Crystal, Space group, Case, Theory, Remark, Result, lab value
C4H2N2O4, P21/c, at 4.5 GPa, HSE06, -, calculated smallest direct gap 3.565 eV, -
Ta2Se, P4/nmm, -1% equibiaxial strain in (001), r2SCAN+D3(BJ), -, volume 18.5 Å³/atom, unstrained Ta2Se (P4/nmm): volume = 18.67 Å³/atom (diffraction)
Ba2LaSbO6, R-3, -1.5% equibiaxial strain in (0001), GW (G₀W₀@PBEsol), -, calculated smallest direct gap 6.107 eV, -
AgCu4PtSn2, Pmm2, -, PET-OMat-S (machine-learned potential), -, lowest optical phonon at the zone centre (negative if imaginary) 69.42 cm⁻¹, -
ordered Si0.5Ge0.25Sn0.25, P2/m, -, HSE06, -, calculated smallest direct gap 0.391 eV, -
CuBSSe, Cc, -, HSE06, -, electron effective mass 0.39 m_e, -
MnSe, P6_3/mmc, -, LDA, not the ground state, elastic constant C11 106.0 GPa; elastic constant C12 42.50 GPa; elastic constant C13 30.74 GPa; elastic constant C33 86.60 GPa; elastic constant C44 45.89 GPa; Poisson's ratio (Hill average) 0.228, -
TaMoCo5Pt, P4/mmm, -, PBEsol+DMFT, -, calculated band gap 0.00 eV, -
NbCoNiAl, F-43m, -1% equibiaxial strain in (001), SevenNet-l3i5 (machine-learned potential), -, volume 13.3 Å³/atom, -
Y2SeO6, I-42m, -, rMS-RPBEl, -, volume 13.9 Å³/atom, -
Rb2CaSn2Se4, C2/m, -, GGA-PBEsol, -, volume 31.0 Å³/atom, -
CaZrNi2Sb2, R3m, -, WC, doubtful: it includes the strain energy of another functional's geometry, formation energy -0.77 eV/atom, -
ordered Sn0.625Ge0.375O, P4mm, -0.75% equibiaxial strain in (001), rev-vdW-DF2, -, "hole mass (harmonic mean over directions) 2.125 m_e; energy relative to the unstrained cell 1.202 meV/atom; mean in-plane stress, positive in tension -1.372 GPa", -
Ag2CuSn, P4/mmm, -, r²SCAN, -, elastic Debye temperature 215.4 K, -
ScGaBr6, Fm-3m, -, MS2, -, calculated smallest direct gap 0.869 eV, -
LiCrS2, P-3m1, on the lattice of LiCrSe2, TASK, -, largest spin moment on one atom 3.107 μB, "unstrained LiCrS2 (P-3m1): ordered moment = 2.26 μB (powder, for Cr, neutron diffraction)"
Y2CuZn4Ga3, P-4m2, -1% equibiaxial strain in (100), r²SCAN, -, "energy relative to the unstrained cell 2.153 meV/atom; mean in-plane stress, positive in tension -1.946 GPa", -
CsRbMgI4, Cmcm, -, B1WC, -, calculated band gap 3.66 eV, -
Hf3ScGe4Sb4, Amm2, -, SOGGA, -, density of states within about 0.4 eV of the Fermi level 0.426 states/eV per atom, -
Sn2Ge2Si3, R3m, +1.6% equibiaxial strain in (0001), SCAN, -, calculated band gap 0.00 eV, -
Ba2UNiO6, Fm-3m, -, AK13, -, magnetic moment 0.20 μB/atom, -
PdNi3B2, Fmm2, -, MACE-MPA-0 (machine-learned potential), -, lowest optical phonon at the zone centre (negative if imaginary) -81.97 cm⁻¹, -
palmierite-type K2PbMo2O8, -, with the lattice vectors of Tl2PbMo2O8, HSE06, -, calculated band gap 4.70 eV, -
Mg2MnIBr5, Cm, ISPIN = 1, r2SCAN+rVV10, -, energy relative to the ferromagnetic start 3387 meV per Mn atom, -